DFT results

Formula, Symmetry, System, Functional, Remark, Calculated band gap [eV], expt.
WMo3N4, P2/m, +1% uniaxial strain along [010], BLYP, -, 0.00, -
rock-salt BN, -, -, HSE06@PBE, -, 2.20, "BN (hexagonal, P63/mmc): band gap 6.4 eV (approximate)"
WNbS4, P-6m2, -, LDA, -, 0.00, -
WSSe, P-3m1, -, HSE06@PBE, -, 1.16, "WSSe (P3m1): optical gap 1.84 eV (film, 1 layer, photoluminescence band centre)"
Zr2V2WRe, C2/m, -, PBE+rVV10L, -, 0.00, -
MnBi2Te4, R-3m, +1.5% uniaxial strain along [11-20], LDA, not the ground state, 0.27, "unstrained MnBi2Te4 (R-3m): band gap 0.17 eV (single crystal, 30 K, infrared interband onset)"
ordered Mg0.25Zn0.75S, P3m1, -2.4% uniaxial strain along [0001], r2SCAN+D3(BJ), -, 3.02, "Mg0.25Zn0.75S (alloy, P63mc): band gap 3.95 eV (film, 300 K, optical transmission)"
ordered In1.5Ga0.5O3, R3, +3.6% shear strain between [0001] and [11-20], PBE, -, 1.12, -
rock-salt YN, -, -, r2SCAN, -, 0.60, band gap 1.5 eV
ordered CuIn0.5Al0.5O2, P2/m, -2.4% biaxial strain in the (001) plane, GW (G0W0 from PBE), -, 2.12, -
CaCN2, R-3m, -, HSE06@PBE, -, 4.74, -
InSb-I, -, -1% uniaxial strain along [111], HSE06, doubtful: the gap is so narrow that the bands may be crossed or inverted, 0.06, "unstrained InSb (zincblende, F-43m): band gap 0.18 eV (298 K)"
ZnSeO3, Pbca, +2.25% uniaxial strain along [100], PBEsol, "doubtful: the k-points may have missed a band edge, or a crossing of bands", 4.10, -
ordered Sn0.5Ge0.5Te, -, 2D slab, GLLB-SC, -, 1.12, -
Ag4TeO5, P-1, +2% biaxial strain in the (010) plane, PBEsol0, -, 1.52, -
ordered Ge0.5Si0.5ZrO4, Cmm2, Cmm2 order with 60% unlike pairs, r2SCANh, -, 4.07, -
2H-MoTe2, P6_3/mmc, -, rev-vdW-DF2, -, 0.70, band gap 0.83 eV (2H hexagonal)
NaI, P6_3/mmc, -, LDA (VWN), -, 3.28, NaI (Fm-3m): band gap 5.8 eV
Al4PSb3, Pmm2, +1% biaxial strain in the (001) plane, HSE06@PBE, -, 1.21, -
NbSnSe2Te2, P2/m, on the lattice of NbPtSe2Te2, rev-vdW-DF2, -, 0.00, -
zinc-blende InP, F-43m, +1% biaxial strain in the (001) plane, GW (G0W0 from PBE), -, 0.78, unstrained InP (F-43m): band gap 1.34 eV (298 K)
WTi2VO8, C222, -, PBE, -, 0.00, -
NbWSi4, Amm2, -1.2% biaxial strain in the (010) plane, PBE, -, 0.00, -
wurtzite CdTe, P6_3mc, -, B3LYP, -, 1.62, "CdTe (P63mc): band gap 1.47 eV (film, UV-Vis absorption)"